{"formula": "Zn2PN3", "sg": "Cmc21", "xc": "HSE06", "computed widest DOS gap near the Fermi level EF [eV]": 4.169, "computed highest occupied to lowest unoccupied eigenvalue gap [eV]": 4.169, "experimental value": "band gap 3.7 eV (powder, diffuse reflectance)"}
{"formula": "rutile vanadium dioxide", "case": "substitutional selenium on the oxygen site, 25% Se", "xc": "PBEsol", "electronic density of states near the Fermi level (within about 0.4 eV) [states/eV per atom]": 0.548, "spin polarization around the Fermi energy [%]": 64.94, "total magnetization of the cell [Bohr magnetons]": 2, "largest atomic spin magnetic moment [Bohr magnetons]": 0.995}
{"formula": "HfNbTe4", "sg": "P-3m1", "case": "Ta substituting for Nb, 1 in 4", "xc": "r2SCAN", "electronic density of states near the Fermi level (within about 0.4 eV) [states/eV per atom]": 0.431}
{"formula": "Be2Hf", "sg": "P6/mmm", "xc": "HSE06", "electronic density of states near the Fermi level (within about 0.4 eV) [states/eV per atom]": 0.412}
{"formula": "alpha′-Ag3In", "sg": "Pm-3m", "case": "(311) facet, 6.2 Å film", "xc": "r2SCAN", "computed band-gap energy [eV]": 0.0}
{"formula": "LaAg8Te6", "sg": "R-3", "xc": "HISS", "computed band-gap energy [eV]": 0.0}
{"formula": "Au3InSnBi", "sg": "R3", "case": "neutral indium-on-bismuth antisite, 24-atom cell", "xc": "PBEsol", "electronic density of states near the Fermi level (within about 0.4 eV) [states/eV per atom]": 0.418}
{"formula": "gallium tantalate", "sg": "I4_1md", "xc": "r2SCAN+D3(BJ)-ATM", "CBM effective mass [m_e]": 0.91}